Task: estimate the B3LYP result for cyanospinel K2Zn(CN)4.
Answer: formation energy -0.27 eV/atom
In the lab, it shows a formation enthalpy of -100 kJ/mol (298 K).

Q: What does HSE06+D3 give for scheelite-type HfGeO4?
A: The elastic constant C33 is 368 GPa, the elastic constant C44 is 90.4 GPa and the elastic constant C66 is 115 GPa.

Task: estimate the LDA result for cubic ZrO2 in No. 225.
Answer: highest phonon at Γ with LO-TO splitting 664 cm⁻¹ and LO phonon at Γ 664 cm⁻¹
Experimentally, it has a zone-centre LO phonon of 680 cm⁻¹ (fluorite).

Q: What does r2SCAN+rVV10 give for scheelite-type PbWO4 in No. 88?
A: The volume is 14.8 Å³/atom.
When PbWO4 (I41/a) is measured, the volume is 14.91 Å³/atom (1 K, diffraction).

Task: estimate the LAK result for pyrochlore-type La2Zr2O7.
Answer: formation energy -3.83 eV/atom
Measurements on La2Zr2O7 (Fd-3m) find a formation enthalpy of -4102 kJ/mol (powder, 298 K, high-temperature oxide melt drop solution calorimetry).

Q: What does r2SCAN+D4 give for rhombohedral AgTaO3 in No. 161?
A: The formation energy is -2.27 eV/atom.

Task: estimate the RPBE result for δ3-MoN.
Answer: isotropic shear modulus 200 GPa, isotropic Young's modulus 496 GPa, isotropic Poisson's ratio 0.237, elastic constant C11 509 GPa, elastic constant C12 173 GPa and elastic constant C13 204 GPa
When it is measured, the shear modulus is 190 GPa (ultrasonic sound velocities).

Q: What does r2SCAN+D3 give for delafossite CuAlO2 in No. 166?
A: The formation energy is -2.30 eV/atom.